DFT results

Pt1 S1 Se3 V1 (P3m1, no. 156), -0.8% isotropic strain within the (0001) plane by PBE+D3(BJ) => calculated energy band gap 0.00 eV
Cs3 O8 Ta1 (I-42m, no. 121) by LDA => calculated energy band gap 3.23 eV
Sr2HfRuO6 (P4/mcc) by LAK => calculated energy band gap 0.00 eV
Hf1 O9 Pb3 Ti2 (Cmmm, no. 65), at p = 3 GPa by GGA-PBEsol => calculated energy band gap 2.04 eV
Ba1 Cr1 Nb1 O6 Pb1 (F-43m, no. 216) by GGA-PBE => calculated energy band gap 0.89 eV
CuAu-ordered GaAs0.5P0.5 (P-4m2, no. 115), -4.5% (001) biaxial strain, out-of-plane dimension fixed by PBE0@PBE => calculated energy band gap 2.07 eV; vs observed: unstrained GaAs0.5P0.5 (alloy, F-43m): band gap = 2.0 eV (300 K)
calcium-ferrite-type CaCo2O4, under uniaxial strain of -1% in the [100] direction by GGA-PBEsol => calculated energy band gap 0.37 eV
ordered Mg0.5Zn0.5Se (R3m, no. 160), at p = 1.5 GPa by r²SCAN => calculated energy band gap 2.34 eV
antifluorite Mg2Sn (Fm-3m, no. 225), at p = 1.5 GPa by SCAN (remark: doubtful: the gap is so narrow that the bands may be crossed or inverted) => calculated energy band gap 0.03 eV; vs observed: Mg2Sn (Fm-3m) at ambient pressure: band gap = 0.33 eV (0 K, indirect)
Ge2 Sc2 Te5 (P-3m1, no. 164), under uniaxial strain of -1% in the [1-100] direction by PBEsol0 => calculated energy band gap 1.58 eV
Al1 As2 Ga2 P1 (P3m1, no. 156), -0.75% isotropic strain within the (11-20) plane by AM05 => calculated energy band gap 1.09 eV
Sr2Pd2In (C2/c), +4.5% biaxial strain in the (100) plane by LAK => calculated energy band gap 0.00 eV
GeSc2S4 (I-4m2) by GGA-PBEsol => calculated energy band gap 0.21 eV
ordered YSc0.5Ga0.5N2 (R-3m, no. 166), under uniaxial strain of -3% in the [1-100] direction by GGA-PBEsol => calculated energy band gap 0.50 eV
SnPt3SSe7 (P3m1), +2.4% biaxial strain in the (0001) plane, other dimensions held by GFN1-xTB (tight binding) => calculated energy band gap 0.00 eV
cubic perovskite PbZrO3 by PBE0@PBE => calculated energy band gap 4.18 eV
Hf1 Mo1 S6 Ti1, freestanding sheet, at the lattice parameters of HfSnMoS6 by HSE => calculated energy band gap 0.00 eV
vacancy-ordered double perovskite Rb2SnBr6 (Fm-3m) by PBEsol+D3 => calculated energy band gap 0.82 eV
ordered Sn0.5Si0.5O2 (P2, no. 3), under uniaxial strain of -1.5% in the [100] direction by GGA-PBEsol => calculated energy band gap 2.24 eV
Sb3 Sc1 Se4 Te2 (R3m, no. 160), +1% isotropic strain within the (0001) plane by r²SCAN => calculated energy band gap 0.50 eV
Co1 Ru3 (Pmm2, no. 25) by GGA-PBEsol => calculated energy band gap 0.00 eV
Cr1 Cu1 O1 S1 (Pm, no. 6) by GGA-PBE => calculated energy band gap 0.72 eV
Mn2 O5 Sr2 (P4/mmm, no. 123), non-spin-polarized by LAK => calculated energy band gap 0.00 eV
ordered Cd0.25Zn0.75O (R3m, no. 160) by GGA-PBE (remark: doubtful: the gap is so narrow that the bands may be crossed or inverted) => calculated energy band gap 0.13 eV; vs observed: Cd0.25Zn0.75O (alloy, P63mc): band gap = 2.46 eV (film, near-band-edge luminescence)